Simulation summary

Experimentally, unstrained C11H17NO3 (P1) has a volume of 8.79 Å³/atom (150 K, diffraction). C11H17NO3 in P1 (+0.75% uniaxial strain along [001]) was studied in rVV10, where its volume equals 8 Å³/atom.

orthorhombic tin lead silicide (SnPb$_{6}$Si) in Amm2 was studied in PET-OMAD-S (machine-learned potential) (remark: without LO-TO splitting), where its highest zone-center phonon equals 141 cm-1.

K4AuI2Cl in Imma was studied in PET-OMAD-S (machine-learned potential), where its formation energy equals -1.3 eV/atom.

CGe13Si2 in P3m1 (+1% biaxial strain in the (0001) plane) was studied in HSE06, where its density of states within about 0.4 eV of the Fermi level equals 0.040 states/eV per atom.

CoAl5 in P4/mmm was studied in PET-OMat-S (machine-learned potential), where its bulk modulus equals 93 GPa.

Within r2SCAN, orthorhombic La$_{2}$NiSn intermetallic in Pnma is found to have an elastic Debye temperature of 207.3 K.

Within LMBJ, monoclinic indium zirconium tin fluoride (In$_{2}$ZrSnF$_{10}$) in C2/m is found to have an electron effective mass of 0.93 m_e.

Within PBEsol, Mn2Hg5Ga in Pbam (remark: not the ground state) is found to have a magnetic moment of 0.0 μB/atom.

Within rev-vdW-DF2, tetragonal C$_{12}$H$_{36}$Br$_{2}$P$_{4}$Tc in I$\bar{4}$2m (at 1 GPa) is found to have a calculated band gap of 0.0 eV.

Within PBEsol, tetragonal Cs$_{5}$CoSO$_{2}$ in P4/mmm is found to have a largest spin moment on one atom of 1.728 μB, a shear modulus (Hill average) of 8.03 GPa, a Young's modulus (Hill average) of 21.49 GPa, an elastic constant C11 of 38.12 GPa, an elastic constant C12 of 8.68 GPa and an elastic constant C13 of 15.15 GPa.

Within HSE06, Co4AsP3Se4 in Cm (on the lattice of Co4AsP3S4) (remark: doubtful) is found to have a calculated smallest direct gap of 0.969 eV.

Within AM05, rhombohedral tantalum chromium carbide (Ta$_{4}$Cr$_{3}$C$_{7}$) in R3 (spins up-up-down) is found to have a magnetic moment of 0.1 μB/atom.

Within PET-OMat-S (machine-learned potential), monoclinic Zn$_{2}$SSe in Cm is found to have a volume of 22 Å³/atom.

rhombohedral In$_{4}$Al$_{3}$As$_{4}$P$_{3}$ in R3m (at 1.5 GPa) was studied in r2SCAN, where its lattice constant a equals 4.093 Å, its lattice constant c equals 70.47 Å, its density equals 4.544 g/cm³, its mean distance to the nearest neighbour equals 2.480 Å, its shortest distance from P to its first shell of neighbours equals 2.343 Å and its longest distance from P to its first shell of neighbours equals 2.554 Å.

rhombohedral lanthanum gold telluride (LaAuTe$_{2}$) in R$\bar{3}$m was studied in HSE06, where its calculated band gap equals 1.5 eV.

Within SCAN+rVV10, BiGaO6W in P312 is found to have an electron effective mass of 0.71 m_e.

hexagonal iron arsenide (Fe$_{3}$As) in P6$_{3}$/mmc was studied in r2SCAN, where its density equals 7.972 g/cm³, its mean distance to the nearest neighbour equals 2.516 Å, its lattice constant a equals 5.208 Å, its lattice constant c equals 4.299 Å and its shortest distance from Fe to another atom equals 2.486 Å.

tetragonal Ta$_{2}$Fe$_{3}$Al intermetallic in P4/mmm was studied in optB88-vdW, where its magnetic moment equals 0.2 μB/atom.

Within PBEsol, tetragonal HfPd$_{8}$ intermetallic in I4/mmm is found to have a volume of 15 Å³/atom.

Within PET-OMat-S (machine-learned potential), tetragonal Ni$_{3}$Ga intermetallic in I4/mmm is found to have a shear modulus (Hill average) of 70.02 GPa, a Young's modulus (Hill average) of 186.0 GPa, an elastic constant C11 of 249.9 GPa, an elastic constant C12 of 131.2 GPa, an elastic constant C13 of 161.1 GPa and an elastic constant C33 of 219.8 GPa.

Within r2SCAN, Ba5Ga5Sn in P-6m2 (+2.4% biaxial strain in the (0001) plane) is found to have a volume of 32 Å³/atom.

Within PBEsol, orthorhombic strontium scandium oxide (SrSc$_{2}$O$_{4}$) in Ama2 is found to have a volume of 17 Å³/atom.

Within LDA, triclinic Ni$_{2}$BrCl$_{3}$ in P1 (P1 order with 50% unlike pairs) is found to have a calculated band gap of 0.0 eV.

Within HSE06+D3(BJ), triclinic C$_{16}$H$_{4}$F$_{6}$P$_{2}$Te$_{2}$ in P$\bar{1}$ is found to have a calculated smallest direct gap of 1.664 eV.